First-principles data

Crystal  Symmetry  experimental value  Method  Remark  Result
(310) Mn<sub>5</sub>As<sub>4</sub> surface  P-43m, #215  -  r2SCAN  -  surface energy per unit area 0.8 J/m2
Cs2Pd3Te4  Fmmm  -  r2SCAN+rVV10  -  shear elastic modulus 8 GPa; Young's modulus E 22 GPa
(10-17) Ti<sub>4</sub>Os<sub>5</sub>Ge surface  R-3m, #166  -  r2SCAN  -  surface energy per unit area 3.0 J/m2
Hf<sub>2</sub>N<sub>2</sub>Te  P2<sub>1</sub>/m, #11  -  HSE06  -  calculated lowest direct bandgap 2.32 eV
Ag<sub>2</sub>Ta<sub>4</sub>O<sub>11</sub>  R-3c, #167  band gap = 3.9 eV (powder)  G0W0 with spin-orbit coupling  -  calculated band gap E<sub>g</sub> 4.3 eV
HfHg  P4/nmm  -  r2SCAN  -  bulk modulus B 101 GPa
ScGaAl<sub>2</sub>O<sub>6</sub>  Pna2<sub>1</sub>, #33  -  r2SCAN  -  ionisation energy of a hydrogen-like donor 49.8 meV; orbit radius of a donor electron in the hydrogenic model 10.6 Å; total (electronic + ionic) dielectric constant ε<sub>0</sub> for screening of a point charge 13.5
Ba<sub>2</sub>PaSb<sub>3</sub>  C2/m, #12  -  DD-r2SCANH with spin-orbit coupling  -  calculated band gap E<sub>g</sub> 1.0 eV
Zr<sub>2</sub>Ni<sub>12</sub>P<sub>7</sub>  P-6, #174  -  r2SCAN  -  volumetric mass density 7.42 g/cm3; energy relative to the most stable decomposition products 1 meV atom⁻¹; atomization energy per atom 5.11 eV atom⁻¹; density of states at the Fermi level 0.35 per eV per atom
WIr4Bi  I4/mmm  -  r2SCAN  -  bulk modulus B 105 GPa
CaHg<sub>2</sub>O<sub>2</sub>  C2/m, #12  -  r2SCAN  -  shear elastic modulus 21.6 GPa; Young's modulus E 56.9 GPa
Ba<sub>4</sub>Zr<sub>3</sub>TiO<sub>12</sub>  Im-3m, #229  -  HSE06  -  calculated band gap in the presence of spin-orbit coupling 4.15 eV
(310) Ga<sub>2</sub>S<sub>3</sub> surface  C222<sub>1</sub>, #20  -  r2SCAN  -  surface energy per unit area 0.4 J/m2
(100) Y<sub>2</sub>(CN<sub>2</sub>)<sub>3</sub> surface  C2/m, #12  -  r2SCAN  -  ionization potential 5.6 eV
(201) Sc<sub>3</sub>Zr<sub>4</sub>Ir<sub>4</sub>Cu<sub>3</sub>Sn<sub>3</sub>Sb<sub>4</sub> surface  C2, #5  -  r2SCAN  may be polar  surface energy per unit area 1.7 J/m2
Rb<sub>4</sub>Tl<sub>2</sub>PbHg<sub>8</sub>CdS<sub>16</sub>  F222, #22  -  r2SCAN  -  formation energy -0.5 eV atom⁻¹